DFT results

HISS run on trigonal Bi4GeTe7 [P-3m1, trigonal], at the r2SCAN+rVV10 geometry finished: calculated band gap = 1.10 eV [measured: band gap 0.22 eV (0 K)]
QSGW run on rock salt rubidium fluoride [Fm-3m, cubic], with r2SCAN cell and atomic positions finished: calculated band gap = 12.11 eV [measured: band gap 10.3 eV (NaCl structure)]
r²SCAN+D3 run on Cs2HgSn3Se8 [P212121] finished: calculated band gap = 1.46 eV [measured: band gap 1.96 eV (orthorhombic)]
PBEsol with ACBN0's U's run on cubic BaSrTi2O6 (BST 50/50) [Fm-3m, cubic], with r2SCAN cell and atomic positions finished: calculated band gap = 2.89 eV [measured: Ba0.5Sr0.5TiO3 (alloy, Pm-3m): optical gap 3.96 eV (film)]
PBEsol with its own U and V run on orthorhombic Ba2YInSe5 [Cmc2_1, orthorhombic], at the r2SCAN+rVV10 geometry finished: calculated band gap = 1.11 eV [measured: band gap 2.31 eV (powder, diffuse reflectance)]
HSE06 run on KSbSe2 [P-1] (remark: it relaxed far from the starting structure) finished: calculated band gap = 1.88 eV
OFR2 run on Cr23C6 [Fm-3m] finished: calculated band gap = 0.00 eV [measured: band gap 0 eV (metallic, no gap)]
PBE0 run on tetragonal Ba3InS4Cl [I4/mcm, tetragonal] finished: calculated band gap = 4.61 eV
r²SCANh run on CaB6 [Pm-3m] finished: calculated band gap = 0.38 eV [measured: band gap 1.0 eV (at X point, approximate, ARPES)]
r²SCANh run on zinc-blende GaSb [F-43m] finished: calculated band gap = 0.90 eV [measured: band gap 0.8 eV (80 K, optical absorption edge)]
CAM-B3LYP run on orthorhombic strontium zirconium trioxide [Pnma, orthorhombic], with r2SCAN cell and atomic positions finished: calculated band gap = 8.56 eV
revTPSS run on cubic KB6 (potassium hexaboride) [Pm-3m, cubic] finished: calculated band gap = 0.00 eV
HSE06+D3 run on tetragonal RbSn2Br5 [I4/mcm, tetragonal] finished: calculated band gap = 2.97 eV [measured: optical gap 3.08 eV (powder, 295 K, diffuse reflectance)]
evGW0 run on spinel Sn3N4 [Fd-3m], on the r2SCAN structure finished: calculated band gap = 1.66 eV [measured: band gap 1.55 eV (γ, spinel)]
PBEsol-1/2 run on cubic Rb2TeI6 (rubidium hexaiodotellurate(IV)) [Fm-3m, cubic], at the r2SCAN+rVV10 geometry finished: calculated band gap = 2.03 eV [measured: Rb2TeI6 (P4/mnc): optical gap 1.43 eV (optical)]
r²SCAN+D4 run on alpha-dicobalt silicate finished: calculated band gap = 1.03 eV
r²SCAN0 run on TeI4 [I41/amd] finished: calculated band gap = 3.35 eV
HISS run on La3CuGeSe7 [P63], on the r2SCAN+rVV10 structure finished: calculated band gap = 2.49 eV [measured: band gap 2.0 eV (hexagonal, approximate value)]
HSE06 with spin-orbit coupling run on LiBa4Ga5Se12 [P-421c], on the r2SCAN+rVV10 structure finished: calculated band gap = 2.80 eV
vdW-DF2 run on Rb4Ge(P2S6)2 [C2/c] finished: calculated band gap = 1.64 eV [measured: Rb4Ge(P2S6)2 (monoclinic): band gap 3.0 eV]
vdW-DF2 run on monoclinic K2Si2O5 (dipotassium disilicate) [Cc, monoclinic] finished: calculated band gap = 4.08 eV
HLE17 run on monoclinic Li2MoO3(TeO3) [P2_1/c, monoclinic], with r2SCAN cell and atomic positions finished: calculated band gap = 3.15 eV
HSE06+D3 run on triclinic BaZnP2O7 (barium zinc diphosphate) [P-1, triclinic] finished: calculated band gap = 6.63 eV
B3LYP run on CdI2-type magnesium diiodide (remark: it relaxed far from the starting structure) finished: calculated band gap = 5.02 eV